First-principles data

| Formula | Space group | System | experiment | Functional | Calculated band gap [eV] |
|---|---|---|---|---|---|
| monoclinic Al1 B1 In2 Sb4 | No. 6 | - | - | PBEsol | 0.00 |
| rhombohedral perovskite lanthanum aluminum oxide | - | [1-100], [11-20] shear strain component = +2.25% | unstrained LaAlO3 (R-3c): band gap 5.6 eV (single crystal, optical measurement) | r2SCAN0 | 6.18 |